Computed values

formula  symmetry  case  functional  remark  result  experiment
monoclinic C5H13Cl3N2Mn  No. 4  -  rVV10  -  heat of formation -0.4 eV/atom  -
tetragonal CoNiSi2V2  No. 115  biaxial ε_∥ = +1%, (001) plane  WC  doubtful  spin polarization near the Fermi level 25.02 %  -
monoclinic PtS6V2  No. 12  ε_[010] = +2%, uniaxial  rVV10  -  DOS within ~0.2 eV of E_F 0.206 states/eV per atom; strain energy 3.319 meV/atom; longitudinal stress in uniaxial tension (+) or compression (−) 2.843 GPa  -
LiNbO2  P63/mmc  -  r2SCAN  -  atomic volume 10 Å³ per atom  volume = 9.66 Å³/atom (diffraction)
Co2Pt  C2/m  no spin  PBEsol  -  theoretical energy gap 0.0 eV  -
orthorhombic Mg4S7Sn3  No. 44  -  HSE06  -  CBM effective mass 0.50 m_e  -
NbCo4Ti5  P4/mmm  -  PBEsol  doubtful: two programs disagree under PBEsol  RI at 589 nm 3.846; 193 nm extinction coefficient 2.336  -
trigonal Ca6IrO  No. 162  -  SevenNet-l3i5 (machine-learned potential)  without LO-TO splitting  highest-frequency Γ mode without LO–TO splitting 302 cm^-1  -
trigonal C4MoNbSi2  No. 156  P3m1-ordered, unlike-pair fraction 30%  PBEsol  doubtful: the average over energy may be far from the value at the Fermi level itself, and can even change the other way  DOS within ~0.4 eV of E_F 0.439 states/eV per atom  -
rhombohedral Al2Co2Ti  No. 160  ε_[0001] = -1%, uniaxial  PET-OMat-S (machine-learned potential)  -  strain energy 0.753 meV/atom; longitudinal stress in uniaxial tension (+) or compression (−) -1.800 GPa  -
Fe3GaGe2  P6/mmm  -  PET-OMat-S (machine-learned potential)  -  modulus of rigidity (Hill average) 76.08 GPa; modulus of elasticity (Hill average) 190.2 GPa; C11 264.5 GPa; C12 99.30 GPa; C13 40.57 GPa; C33 258.2 GPa  -
orthorhombic BiCl4Cu2S2Sb  No. 38  -  r2SCAN  doubtful: two programs disagree under PBEsol  lattice parameter c 13.18 Å  -
tetragonal Co2MnNi9  No. 123  at 4 GPa  PBEsol  doubtful  DOS within ~0.4 eV of E_F 1.245 states/eV per atom  -
SrNiF4  Cmcm  -  r2SCAN  -  net spin moment 0.3 μB/atom  -
rhombohedral CdGeO3  No. 167  at 20 GPa  rSCAN  -  hole effective mass (harmonic mean over directions) 1.866 m_e  -
tetragonal Fe2S6Te  No. 136  at 15 GPa  PBEsol  -  net spin moment 0.3 μB/atom  -
spinel Ga2O4Zn  No. 227  biaxial ε_∥ = +1.5%, (001) plane  PBEsol  doubtful  hole effective mass (harmonic mean over directions) 1.638 m_e  -
monoclinic Mg2O7P2  No. 14  lattice fixed to that of Fe2P2O7  PBEsol  -  CBM effective mass 0.45 m_e  -
Nb3W2  C2/m  -  HSE06  -  DOS within ~0.2 eV of E_F 0.618 states/eV per atom  -
tetragonal BiErZr  No. 129  -  PET-OMat-S (machine-learned potential)  -  atomic volume 27 Å³ per atom  -
monoclinic C5FeO5  No. 15  -  r²SCAN+rVV10  -  CBM effective mass 3.68 m_e  -
tetragonal CCdN2  No. 122  -  PET-OMAD-S (machine-learned potential)  -  compression modulus 51 GPa  -
monoclinic Nb2PtS4Se2  No. 12  biaxial ε_∥ = -2.4%, (010) plane  SOGGA11  -  theoretical energy gap 0.0 eV  -
rhombohedral GaHf4NiRu2  No. 166  -  r2SCAN  -  heat of formation -0.5 eV/atom  -